DFT results

PBE+D3(BJ) predicts that CdSnO2 [P4mm] (in the MgSnO2 lattice) (remark: doubtful) has a calculated band gap of 0.42 eV. r2SCAN gives RhSn [P63/mmc] a volume of 19.0 Å³/atom. As measured, RhSn (P213) has a volume of 16.90 Å³/atom (diffraction). PBE+U predicts that Ag8Cu3Cr2O10 [Cm] has a lattice constant a of 8.411 Å, a lattice constant b of 14.30 Å, a lattice constant c of 6.249 Å and a β of the conventional cell of 115.5 °. LDA predicts that Ge3Si3N8 [Pm] (-2.25% [010] uniaxial strain) (remark: doubtful) has a hole mass (harmonic mean over directions) of 4.342 m_e. PET-MAD-S 1.6 (machine-learned potential) predicts that GaAlPSb [P3m1] (in the GaAlAsSb lattice) has an elastic constant C44 of 29.02 GPa. LDA predicts that Ba2GeTe3 [P-3m1] (remark: doubtful: it includes the strain energy of another functional's geometry) has a formation energy of -1.13 eV/atom. r2SCAN predicts that Ba2NbSnO6 [P4/mmm] (under an applied pressure of 10 GPa) has a density of states within about 0.2 eV of the Fermi level of 0.345 states/eV per atom. r2SCAN predicts that PbZnSSe [P3m1] has a calculated smallest direct gap of 1.337 eV. LDA gives Cs2IBr [Fm-3m] (+1.6% (001) biaxial strain) a volume of 40.0 Å³/atom. r2SCAN gives In [Im-3m] a density of states within about 0.2 eV of the Fermi level of 0.459 states/eV per atom, a mean Fermi velocity of 15.46 10⁵ m/s, an elastic constant C11 of 37.71 GPa, an elastic constant C12 of 43.91 GPa and an elastic constant C44 of 6.11 GPa. LDA gives Hf2GeSiO8 [I-4] (+3% (110) biaxial strain) a calculated smallest direct gap of 4.157 eV. GW (G0W0@PBE) predicts that anatase-type ZrO2 (+2% (001) biaxial strain, out-of-plane dimension fixed) has a calculated smallest direct gap of 5.654 eV. When unstrained ZrO2 (monoclinic, P21/c) is measured, the smallest direct gap is 5.3 eV (electron energy loss spectroscopy). PET-MAD-S 1.6 (machine-learned potential) gives HfTi3O8 [P2/m] (+2.4% (001) biaxial strain) an energy relative to the unstrained cell of 12.41 meV/atom and a mean in-plane stress, positive in tension of 7.638 GPa. PET-OMAD-S (machine-learned potential) gives TiO2 [P3221] (+1.6% (0001) biaxial strain, out-of-plane dimension fixed) a lowest optical phonon at the zone centre (negative if imaginary) of 70.30 cm⁻¹. HSE06@PBE gives wurtzite GaN a calculated smallest direct gap of 2.927 eV. Experimentally, it has a band gap of 3.39 eV (bulk). PW91 gives NaScHf2O6 [I-42m] (remark: doubtful) an electron effective mass of 4.34 m_e.